First-principles data

Task: estimate the PBEsol result for ordered Mg2Zr0.5Ti0.5FeRh4 (space group I4/mmm).
Answer: largest on-site spin moment 3.143 Bohr magnetons

Q: What does HSE06 give for TiAlO3 (space group R3m)?
A: The largest on-site spin moment is 0.892 Bohr magnetons and the median optical excitation energy is 9.183 eV.

Q: What does HSE06 give for Ba2PrRuO6 (space group P4/mmm) (+3% uniaxial strain along [100])?
A: The largest on-site spin moment is 1.506 Bohr magnetons.
Measurements on unstrained Ba2PrRuO6 (P21/c) find an ordered moment of 2.2 μB (powder, for Pr, 7 K, neutron diffraction).

Q: What does rev-vdW-DF2 give for CuS2C2O6F6 (space group P-1)?
A: The largest on-site spin moment is 0.659 Bohr magnetons.

Q: What does r²SCAN give for InGaCrAlO6 (space group R3) (spins parallel)?
A: The largest on-site spin moment is 2.400 Bohr magnetons.

Task: estimate the HSE06+D3(BJ) result for VMo3S7Se (space group P3m1).
Answer: largest on-site spin moment 1.029 Bohr magnetons

Task: estimate the HSE06 result for V2OH2F2 (space group C2/c) (+1.2% shear strain between [010] and [001]).
Answer: largest on-site spin moment 1.569 Bohr magnetons, E_strain 0.353 meV atom⁻¹ and stress in shear 0.852 GPa

Task: estimate the vdW-DF-C09 result for InMnGaCl6 (space group P312) (spins alternating (10-11) planes).
Answer: largest on-site spin moment 4.437 Bohr magnetons

Q: What does HSE06 give for Sb4MnSe8 (space group R-3m) (+0.8% biaxial strain in the (0001) plane) (remark: doubtful: the run may have ended in a false, metastable or unconverged electronic or spin state)?
A: The largest on-site spin moment is 4.308 Bohr magnetons.

Q: What does LDA give for SrRuTeO6 (space group P312)?
A: The largest on-site spin moment is 1.399 Bohr magnetons.

Task: estimate the MS2 result for BaMoV2O8 (space group P-3m1).
Answer: largest on-site spin moment 1.357 Bohr magnetons

Q: What does HSE06 give for DyRbSe2 (space group R-3m)?
A: The largest on-site spin moment is 4.881 Bohr magnetons.

Task: estimate the HSE06 result for C14H24N2NiO15P4 (space group C2/c).
Answer: largest on-site spin moment 1.721 Bohr magnetons

Q: What does HSE06 give for LaIrBiO6 (space group P-31c)?
A: The largest on-site spin moment is 0.749 Bohr magnetons.

Task: estimate the AK13 result for SrCaFeN2 (space group C2/m).
Answer: largest on-site spin moment 3.049 Bohr magnetons

Q: What does PBEsol give for CdGd3O (space group R-3m) (-3% uniaxial strain along [0001], other dimensions held)?
A: The largest on-site spin moment is 6.932 Bohr magnetons, the E_strain is 8.794 meV atom⁻¹ and the tension-positive uniaxial stress is -4.488 GPa.

Task: estimate the PBEsol result for Na2AlNiO4 (space group P2/m) (at 2 GPa) (remark: not the ground state).
Answer: largest on-site spin moment 0.760 Bohr magnetons

Q: What does LDA give for RbCoBiCl6 (space group P312) (spins ferromagnetic)?
A: The largest on-site spin moment is 2.380 Bohr magnetons.

Task: estimate the mBEEF result for Na3NiO2 (space group P42/mnm).
Answer: largest on-site spin moment 0.866 Bohr magnetons

Q: What does r2SCAN+rVV10 give for Cs2TlCrF6 (space group Fm-3m)?
A: The largest on-site spin moment is 2.550 Bohr magnetons.

Task: estimate the HSE06+D3 result for O (space group P42/mnm).
Answer: largest on-site spin moment 0.830 Bohr magnetons

Q: What does PBEsol give for NaFeH3 (space group P63/mmc) (spins up-down-up-down)?
A: The largest on-site spin moment is 0.000 Bohr magnetons.

Task: estimate the HSE06 result for VAu4 (space group C2/m) (+2.4% shear strain between [010] and [100]) (remark: doubtful: the result may have an error that comes from the set-up or the analysis).
Answer: largest on-site spin moment 2.558 Bohr magnetons
Experimentally, unstrained VAu4 (I4/m) has an ordered moment of 1 μB (for V, pulsed-field magnetization).

Q: What does PBEsol give for KLaRu2O6 (space group C2/m)?
A: The largest on-site spin moment is 1.249 Bohr magnetons.